compound; symmetry; system; method; remark; V/N [A^3/atom]; measured
Cd4Zn2Se5Te; P3m1; at 0.5 GPa; N12; -; 27.2; -
Ni₂Ta₄S₇O₅; #38; -; GGA-PBEsol; -; 18.4; -
SrFeN; P4/nmm; -; MACE-MPA-0 (machine-learned potential); doubtful: it relaxed to a cell whose proportions differ from the given one's by over 8%; 17.7; -
Ag2SbAlS4; I-4; -; GGA-PBEsol; -; 23.4; -
Sn₃WS₆Se₂; #156; -; rVV10; -; 23.3; -
ordered Mg₀.₇₅Cd₀.₂₅S; #115; -; DFT-LDA; -; 22.8; -
Cs₂Pd₃Se₄; #69; -; GGA-PBEsol; -; 28.3; -
ordered AlTe₀.₅Se₀.₅; #187; -; rVV10; -; 28.8; -
HgTe; #216; +2% uniaxial strain along [111]; DFT-LDA; -; 33.5; unstrained HgTe (F-43m): volume = 33.70 Å³/atom (diffraction)
InGa₂Al₃N₆; #156; -; PET-OMat-S (machine-learned potential); -; 11.9; -
Dy₂Ni₂Te; #187; -; GGA-PBEsol; -; 21.7; -
Ga2CO; P-4m2; -; HISS; -; 11.9; -
KNaCd₂As₂; #99; -; GGA-PBEsol; -; 25.3; -
MgY2ZrN4; I-42m; -; MACE-MPA-0 (machine-learned potential); -; 16.6; -
RuAuBi₂O₆; #146; -; HSE; doubtful; 14.5; -
CaTaO₃; #74; -; DFT-LDA; -; 11.9; -